{"formula": "Sn₃STe₂", "sg": "P3̄m1", "xc": "WC", "compression modulus [GPa]": 53}
{"formula": "Sn₂SiGeS₄Se₄", "sg": "C2", "xc": "HSE06@PBE", "theoretical direct gap E_g,dir [eV]": 2.791}
{"formula": "ordered Hf₀.₅Zr₀.₅O₂", "sg": "Pc", "case": "-1% biaxial strain in the (010) plane", "xc": "DFT (PBEsol)", "d_max from Hf to its first coordination shell [angstrom]": 2.207, "strain perpendicular to the (010) plane [%]": 0.725}
{"formula": "WTiCSi", "sg": "R3m", "xc": "DFT (r2SCAN)", "a-axis lattice constant [angstrom]": 3.074, "length of lattice vector c [angstrom]": 19.16, "mass density [g/cm3]": 8.638, "nearest-neighbor distance averaged over all atoms [angstrom]": 2.244}
{"formula": "Ta2O5", "sg": "Cmmm", "case": "+3% uniaxial strain along [001]", "xc": "DFT (LDA)", "strain energy E_s [meV per atom]": 26.54, "uniaxial tensile stress (negative in compression) [GPa]": 20.67}
{"formula": "ordered Ga₀.₅Al₀.₅", "sg": "C2/m", "case": "+1% biaxial strain in the (001) plane", "xc": "DFT (PBEsol)", "remark": "doubtful: the k-mesh, or the interpolation on it, may be too coarse", "DOS near E_F (about ±0.2 eV) [states/eV per atom]": 0.383}
{"formula": "TlGeI₃", "sg": "Cmcm", "xc": "DFT (r2SCAN)", "theoretical direct gap E_g,dir [eV]": 2.019}
{"formula": "bcc Fe", "sg": "Im3̄m", "case": "+1.5% uniaxial strain along [110]", "xc": "SCAN", "remark": "doubtful: it includes the strain energy of another functional's geometry", "strain energy E_s [meV per atom]": -2.323}
{"formula": "iron nickel boride (Fe₃NiB₄)", "sg": "Imm2", "xc": "SevenNet-l3i5 (machine-learned potential)", "average volume per atom [Å³/atom]": 8.0}
{"formula": "ZrI4", "sg": "P-43m", "xc": "LDA+SOC", "theoretical band-gap energy [eV]": 2.12}
{"formula": "Ga4Se3S", "sg": "P3m1", "case": "-2.4% biaxial strain in the (0001) plane", "xc": "PBE0@PBE", "theoretical band-gap energy [eV]": 2.75}
{"formula": "titanium gallium nitride (TiGa₃N₄)", "sg": "Pm3̄m", "xc": "WC", "theoretical band-gap energy [eV]": 0.00}
{"formula": "Na₂Li₂SSe", "sg": "R3m", "xc": "HSE06@PBE", "theoretical band-gap energy [eV]": 3.60}
{"formula": "CO₂", "sg": "P6₂22", "case": "at 9 GPa", "xc": "DFT (LDA)", "average volume per atom [Å³/atom]": 7.7, "experiment": "CO2 (Pa-3) at ambient pressure: volume = 14.82 Å³/atom (150 K, diffraction)"}
{"formula": "rutile TiO2", "sg": "P42/mnm", "case": "-1.2% uniaxial strain along [001]", "xc": "DFT (PBE)", "strain energy E_s [meV per atom]": 1.800, "uniaxial tensile stress (negative in compression) [GPa]": -4.620}
{"formula": "Ni₂Ag₃Cu₂Ga intermetallic", "sg": "Pmmm", "case": "at 9 GPa", "xc": "DFT (PBE)", "d_max from Cu to its first coordination shell [angstrom]": 2.730, "volume change [%]": -6.003}